## PdNi5PtGe4 [P3m1]
r²SCAN results
electronic DOS in a window of about ±0.4 eV centered on the Fermi energy: 0.526 states/eV per atom

## Sc4BBr3Cl2 [C2/m]
PBEsol results
remark: without LO-TO splitting
top zone-centre optical mode: 555 1/cm

## Fe7Co2(10-10) slab [P-3m1], 3.4 Å film
PBEsol+SOC results
magnetic moment per atom: 2.50 μ_B/atom

## HgZnS2(11-20) slab [R3m], 5.9 Å film
LDA results
E_vac − E_CBM: 4.28 eV

## FeCo4Ga5 [P4/mmm]
PBEsol results
transverse acoustic velocity vT in polycrystalline form: 3.178 km s⁻¹
Debye temperature from elastic constants: 468.5 K

## CaAl2O4 [P21/m]
PBEsol results
atomic volume: 10.3 Å³/atom
expt.: CaAl2O4 (P21/c): volume 12.76 Å³/atom (diffraction)

## SrAg5 [F-43m], neutral silver vacancy (6-fold site), 24-atom cell
r²SCAN results
mean radial displacement of the defect's first coordination shell (positive outward): -0.002 Å
maximum host-atom displacement: 0.122 Å

## MoAs2 [C2/m], aluminum replacing molybdenum, 1 in 12
r²SCAN+rVV10 results
substitution energy: 1.48 eV